| Crystal | Symmetry | Case | Functional | Result | experiment |
|---|---|---|---|---|---|
| strontium disilicide | R3̄m | - | r²SCAN | electronic DOS in a window of about ±0.2 eV centered on the Fermi energy 0.169 states/eV per atom; mean Fermi speed 4.233 10⁵ m/s; Hill shear modulus 45.68 GPa; E_Hill 109.5 GPa; elastic constant C11 124.1 GPa; elastic constant C12 35.07 GPa | - |
| CsCl-type ScCu | - | lattice fixed to that of ScPt | r²SCAN | electronic DOS in a window of about ±0.2 eV centered on the Fermi energy 0.657 states/eV per atom; direction-averaged ω_p 5.434 eV; bulk resistivity × MFP, directional mean 9.562 10⁻¹⁶ Ω m² | - |
| face-centered cubic platinum | - | pressure: 20 GPa | GGA-PBE | electronic DOS in a window of about ±0.2 eV centered on the Fermi energy 1.610 states/eV per atom; mean Fermi speed 4.754 10⁵ m/s; direction-averaged ω_p 9.472 eV; bulk resistivity × MFP, directional mean 3.313 10⁻¹⁶ Ω m² | Pt (Fm-3m) at ambient pressure: plasma energy 5.15 eV (Drude fit by eye to infrared optical constants) |
| rock-salt ScAs | Fm-3m | - | GGA-PBE | electronic DOS in a window of about ±0.2 eV centered on the Fermi energy 0.136 states/eV per atom; direction-averaged ω_p 3.100 eV; bulk resistivity × MFP, directional mean 38.08 10⁻¹⁶ Ω m² | - |
| epsilon-hafnium dihydride | I4/mmm | -0.8% (001) biaxial strain | r²SCAN | electronic DOS in a window of about ±0.2 eV centered on the Fermi energy 0.181 states/eV per atom; mean Fermi speed 4.773 10⁵ m/s; direction-averaged ω_p 4.026 eV; in-plane Drude plasma frequency 4.004 eV; intraband plasma energy for polarisation parallel to the c axis 4.071 eV; bulk resistivity × MFP, directional mean 18.66 10⁻¹⁶ Ω m² | - |
| fluorite-type CoSi2 | Fm-3m | - | DFT-LDA | electronic DOS in a window of about ±0.2 eV centered on the Fermi energy 0.332 states/eV per atom; mean Fermi speed 7.686 10⁵ m/s; direction-averaged ω_p 6.577 eV; bulk resistivity × MFP, directional mean 9.079 10⁻¹⁶ Ω m² | plasma energy 5.8 eV (optical) |
| hcp lutetium | - | pressure: 8 GPa | GGA-PBEsol | electronic DOS in a window of about ±0.2 eV centered on the Fermi energy 1.520 states/eV per atom; direction-averaged ω_p 5.056 eV; in-plane Drude plasma frequency 4.342 eV; intraband plasma energy for polarisation parallel to the c axis 6.242 eV; bulk resistivity × MFP, directional mean 8.146 10⁻¹⁶ Ω m²; ρ_0λ within the basal plane 11.12 10⁻¹⁶ Ω m² | - |
| B2 RhIn | - | - | GGA-PBEsol | electronic DOS in a window of about ±0.2 eV centered on the Fermi energy 0.552 states/eV per atom; mean Fermi speed 3.850 10⁵ m/s | - |
| yuanjiangite (AuSn) | - | +0.8% (112̄0) biaxial strain | GGA-PBEsol | electronic DOS in a window of about ±0.2 eV centered on the Fermi energy 0.332 states/eV per atom; mean Fermi speed 11.38 10⁵ m/s; direction-averaged ω_p 7.302 eV; bulk resistivity × MFP, directional mean 11.13 10⁻¹⁶ Ω m²; elastic strain energy 0.953 meV atom⁻¹; ⟨σ_∥⟩ (tension positive) 0.798 GPa | - |
| TiNi2Al | Fm-3m | - | optB88-vdW | electronic DOS in a window of about ±0.2 eV centered on the Fermi energy 0.880 states/eV per atom; mean Fermi speed 3.047 10⁵ m/s | - |
| TiMoN | I4₁md | - | r²SCAN | electronic DOS in a window of about ±0.2 eV centered on the Fermi energy 0.692 states/eV per atom; Hill shear modulus 101.6 GPa; E_Hill 265.3 GPa; elastic constant C11 438.6 GPa; elastic constant C12 202.1 GPa; elastic constant C13 149.7 GPa | - |
| In₂GaP₃ | P3̄m1 | - | DFT-LDA | electronic DOS in a window of about ±0.2 eV centered on the Fermi energy 0.490 states/eV per atom | - |
| VNbC | I-4m2 | on the lattice of VMoC | GGA-PBEsol | electronic DOS in a window of about ±0.2 eV centered on the Fermi energy 0.833 states/eV per atom; direction-averaged ω_p 3.528 eV; in-plane Drude plasma frequency 3.996 eV; intraband plasma energy for polarisation parallel to the c axis 2.326 eV; bulk resistivity × MFP, directional mean 10.60 10⁻¹⁶ Ω m²; ρ_0λ within the basal plane 8.259 10⁻¹⁶ Ω m² | - |
| blue gold (AuIn₂) | - | - | WC | electronic DOS in a window of about ±0.2 eV centered on the Fermi energy 0.350 states/eV per atom; mean Fermi speed 11.22 10⁵ m/s | - |
| TiMoHfC | P6₃mc | - | DFT-LDA | electronic DOS in a window of about ±0.2 eV centered on the Fermi energy 1.132 states/eV per atom | - |
| hcp titanium | - | pressure: 1.5 GPa | r²SCAN | electronic DOS in a window of about ±0.2 eV centered on the Fermi energy 0.891 states/eV per atom; mean Fermi speed 3.043 10⁵ m/s; direction-averaged ω_p 3.943 eV; in-plane Drude plasma frequency 3.876 eV; intraband plasma energy for polarisation parallel to the c axis 4.075 eV; bulk resistivity × MFP, directional mean 11.98 10⁻¹⁶ Ω m² | Ti (P63/mmc) at ambient pressure: plasma energy 2.52 eV (Drude fit by eye to infrared optical constants) |
| ε-TiH2 | I4/mmm | at 12 GPa | DFT-LDA | electronic DOS in a window of about ±0.2 eV centered on the Fermi energy 0.283 states/eV per atom; mean Fermi speed 2.979 10⁵ m/s; Hill shear modulus 39.79 GPa; E_Hill 112.1 GPa; elastic constant C11 331.8 GPa; elastic constant C12 146.3 GPa | - |
| NbVN2 | P-6m2 | - | GGA-PBEsol | electronic DOS in a window of about ±0.2 eV centered on the Fermi energy 0.169 states/eV per atom; mean Fermi speed 2.475 10⁵ m/s; Hill shear modulus 236.6 GPa; E_Hill 576.4 GPa; elastic constant C11 604.2 GPa; elastic constant C12 207.5 GPa | - |
| yttrium nickel borocarbide | I4/mmm | - | GGA-PBEsol | electronic DOS in a window of about ±0.2 eV centered on the Fermi energy 0.476 states/eV per atom; direction-averaged ω_p 4.578 eV; in-plane Drude plasma frequency 4.768 eV; intraband plasma energy for polarisation parallel to the c axis 4.173 eV; bulk resistivity × MFP, directional mean 10.08 10⁻¹⁶ Ω m²; ρ_0λ within the basal plane 9.265 10⁻¹⁶ Ω m² | plasma energy 4.25 eV (by reflectance and electron energy loss), plasma energy 4.25 eV (reflectance and EELS) |
| β1-Cu3Al | Fm-3m | at 15 GPa | r²SCAN | electronic DOS in a window of about ±0.2 eV centered on the Fermi energy 0.245 states/eV per atom; mean Fermi speed 12.36 10⁵ m/s; direction-averaged ω_p 9.563 eV; bulk resistivity × MFP, directional mean 6.804 10⁻¹⁶ Ω m² | - |
| D022 tantalum trialuminide | I4/mmm | - | DFT-LDA | electronic DOS in a window of about ±0.2 eV centered on the Fermi energy 0.149 states/eV per atom | - |
| BaSn | Cmcm | - | GGA-PBEsol | electronic DOS in a window of about ±0.2 eV centered on the Fermi energy 0.433 states/eV per atom; mean Fermi speed 2.972 10⁵ m/s; Hill shear modulus 16.41 GPa; E_Hill 41.96 GPa; Poisson's ratio (Voigt–Reuss–Hill average) 0.278; longitudinal sound velocity v_l (polycrystalline) 3.092 km s⁻¹ | - |
| CrB-type calcium monosilicide | - | pressure: 2 GPa | DFT-LDA | electronic DOS in a window of about ±0.2 eV centered on the Fermi energy 0.462 states/eV per atom | - |
| Ni₂AgSi | Fm3̄m | - | r²SCAN | electronic DOS in a window of about ±0.2 eV centered on the Fermi energy 0.511 states/eV per atom; mean Fermi speed 6.486 10⁵ m/s | - |